{"compound": "Mn3Pt", "space_group": "Pm-3m", "system": "+3% biaxial strain in the (110) plane", "method": "PBEsol", "remark": "doubtful", "volume per atom [Å³/atom]": 12}
{"compound": "Ge2 In1 O7 Y1", "space_group": "C2, #5", "system": "-2% biaxial strain in the (001) plane", "method": "r2SCAN", "volume per atom [Å³/atom]": 13}
{"compound": "As1 Ga5 N2 Sb2", "space_group": "Cm, #8", "method": "PET-MAD-S 1.6 (machine-learned potential)", "volume per atom [Å³/atom]": 19}
{"compound": "H1 S2 Sb1", "space_group": "C2/m, #12", "system": "+2.4% biaxial strain in the (010) plane", "method": "HSE06+D3(BJ)", "volume per atom [Å³/atom]": 20}
{"compound": "Ge1 Li2 S4 Zn1", "space_group": "I-42m, #121", "method": "rev-vdW-DF2", "volume per atom [Å³/atom]": 20, "lab value": "Ge1 Li2 S4 Zn1 (Pc): volume = 19.84 Å³/atom (296 K, diffraction)"}
{"compound": "Al2 Cd1 Co3", "space_group": "P4/mmm, #123", "method": "r2SCAN", "volume per atom [Å³/atom]": 12}
{"compound": "Cu1 Ir3", "space_group": "Cmmm, #65", "system": "+1.2% uniaxial strain along [100]", "method": "PET-OMat-S (machine-learned potential)", "volume per atom [Å³/atom]": 14}
{"compound": "Br1 F1 Tl2", "space_group": "R-3m, #166", "method": "SevenNet-l3i5 (machine-learned potential)", "volume per atom [Å³/atom]": 29}
{"compound": "Hf3 Si2 Zr1", "space_group": "Fmm2, #42", "method": "PET-MAD-S 1.6 (machine-learned potential)", "volume per atom [Å³/atom]": 19}
{"compound": "Ag1 Al1 Se2", "space_group": "P-4m2, #115", "system": "-1.5% biaxial strain in the (001) plane", "method": "PBEsol", "volume per atom [Å³/atom]": 24, "lab value": "unstrained Ag1 Al1 Se2 (I-42d): volume = 23.83 Å³/atom (diffraction)"}
{"compound": "Ca2 Ga3 Ru1", "space_group": "R-3m, #166", "method": "PET-OMat-S (machine-learned potential)", "volume per atom [Å³/atom]": 19}
{"compound": "Hf2 Rh1 Ru1", "space_group": "P4/mmm, #123", "method": "PET-OMat-S (machine-learned potential)", "volume per atom [Å³/atom]": 17}
{"compound": "Rh1 Te2 Ti6", "space_group": "P-62m, #189", "method": "r2SCAN", "volume per atom [Å³/atom]": 18}
{"compound": "Ca1 Mg1 S2", "space_group": "Cmcm, #63", "method": "SevenNet-0+D3(BJ) (machine-learned potential)", "volume per atom [Å³/atom]": 22}
{"compound": "MoSi2-type Ti2Pd", "space_group": "I4/mmm, #139", "system": "-1.5% biaxial strain in the (100) plane", "method": "r2SCAN", "volume per atom [Å³/atom]": 16, "lab value": "unstrained Ti2Pd (I4/mmm): volume = 16.00 Å³/atom (diffraction)"}
{"compound": "Au1 Cl1 I2 Li4", "space_group": "P2/m, #10", "method": "PBEsol+D3", "volume per atom [Å³/atom]": 21}
{"compound": "Cs1 Li1 O4 S1", "space_group": "F-43m, #216", "method": "AM05", "volume per atom [Å³/atom]": 17, "lab value": "Cs1 Li1 O4 S1 (Pnma): volume = 16.19 Å³/atom (diffraction)"}
{"compound": "Cs2PtI2Br2", "space_group": "Pmm2", "method": "TM", "volume per atom [Å³/atom]": 45}
{"compound": "S3 Te1 Ti1 W1", "space_group": "P3m1, #156", "method": "rVV10", "volume per atom [Å³/atom]": 21}
{"compound": "Hf1 In1 Zr1", "space_group": "P63/mmc, #194", "method": "PBEsol", "volume per atom [Å³/atom]": 21}
{"compound": "Ga1 Ge3 La2", "space_group": "C2, #5", "method": "r2SCAN", "volume per atom [Å³/atom]": 24}
{"compound": "Ge5 Sn1", "space_group": "Imm2, #44", "system": "+4.5% biaxial strain in the (010) plane", "method": "HSE06", "volume per atom [Å³/atom]": 27}
{"compound": "HfNb2VC4", "space_group": "P4/mmm", "method": "r2SCAN", "volume per atom [Å³/atom]": 11}
{"compound": "Al2SbAs", "space_group": "P4/mmm", "system": "-1.2% uniaxial strain along [110]", "method": "PET-OMat-S (machine-learned potential)", "volume per atom [Å³/atom]": 21}